PBEsol predicts that CoRuAl2 [No. 123] (+1.5% uniaxial strain along [001]) has a unit-cell edge length a of 2.900 Å, a lattice constant c of 5.880 Å, a mass density of 7.184 g cm⁻³, an average nearest-neighbour interatomic distance of 2.509 Å, a min. Ru–1NN distance of 2.553 Å and a longest center-to-vertex distance in the Ru coordination polyhedron of 2.553 Å. PBE+D3(BJ) predicts that beta-InSe [P63/mmc] (+1.5% biaxial strain in the (0001) plane) has a unit-cell edge length a of 4.088 Å, a lattice constant c of 16.56 Å, a mass density of 5.371 g cm⁻³, an average nearest-neighbour interatomic distance of 2.672 Å, a min. Se–1NN distance of 2.672 Å and a longest center-to-vertex distance in the Se coordination polyhedron of 2.672 Å. When unstrained InSe (beta polytype, hexagonal, P63/mmc) is measured, a = 4.005, c = 16.66 Å (single crystal, X-ray diffraction). When unstrained InSe (hexagonal, P63/mmc) is measured, the density is 5.55 g/cm³.